Simulation summary

[GGA-PBEsol] ordered CdSe₀.₅Te₀.₅ (R3̄m, no. 166), +1.2% (0001) biaxial strain: cell volume per atom = 25.0 A^3/atom
[GGA-PBEsol] Co₂CaSrO₅ (Pmmm, no. 47), -1.6% (001) biaxial strain: cell volume per atom = 11.3 A^3/atom
[GW (G0W0@PBE)] ZnTe (F-43m): calculated band gap = 1.95 eV [expt.: band gap = 2.26 eV]
[PBE0] antimony sulfide (Pnma, no. 62), +0.75% strain applied along the [010] axis: calculated band gap = 2.47 eV [expt.: unstrained Sb2S3 (Pnma): band gap = 1.63 eV (300 K, direct)]
[r²SCAN] PbSiP2 (R3m), at 4 GPa: calculated band gap = 0.00 eV
[GGA-PBE] MnCo (P6̄m2, no. 187) (remark: doubtful): calculated band gap = 0.00 eV
[GGA-PBEsol] RePb₂LiO₆ (Fm3̄m, no. 225): direction-averaged hole mass mh (harmonic mean) = 0.446 mₑ, G_VRH = 42.19 GPa, Young's modulus (Voigt–Reuss–Hill average) = 112.0 GPa, elastic constant C11 = 145.1 GPa, elastic constant C12 = 89.72 GPa
[GGA-PBEsol] BeY3PS4 (P-43m), -3% biaxial strain in the (001) plane: calculated band gap = 1.37 eV
[LAK] moschelite (mercury(I) iodide), uniaxial [100] strain of +1.5%, laterally clamped: calculated direct band gap = 2.267 eV
[AM05] CuMgCl₄, isolated sheet: density of states N(E) averaged over approximately EF ± 0.2 eV = 0.632 states/eV per atom, near-EF spin polarization = -94.91 %, highest spin magnetic moment among all atomic sites = 0.531 μB
[GGA-PBE] Ti₃NbSi₂Ge₂ (Pmmm, no. 47), -0.75% strain applied along the [001] axis: unit-cell parameter a = 3.655 Å, length of lattice vector b = 4.608 Å, unit cell dimension c = 7.477 Å, D_calc = 5.774 g/cc, average nearest-neighbor distance = 2.607 Å, smallest first-neighbour distance of germanium = 2.610 Å
[SevenNet-0 (machine-learned potential)] fcc copper: bulk modulus = 143 GPa [expt.: bulk modulus = 138 GPa (293 K, 99.9% purity)]